Calculated properties

## orthorhombic CrTaO$_4$ (space group Cmmm)
DFT-HSE06 results
calculated minimum direct band gap: 2.73 eV
mass density: 7.61 g cm⁻³
decomposition energy ΔE$_d$ (compound minus competing phases): 25 meV per atom
observed: CrTaO4 (alloy, P42/mnm): band gap 2.82 eV (UV-vis diffuse reflectance)

## trigonal ScCrTeO$_6$ (space group P321)
DFT-HSE06 results
calculated minimum direct band gap: 4.46 eV

## monoclinic KBi$_5$Nb$_4$O$_{18}$ (space group Cm)
DFT-HSE06 results
calculated minimum direct band gap: 4.05 eV
calculated band gap in the presence of spin-orbit coupling: 3.73 eV

## monoclinic GaSiO$_3$ (space group C2/c)
DFT-HSE06 results
calculated minimum direct band gap: 4.26 eV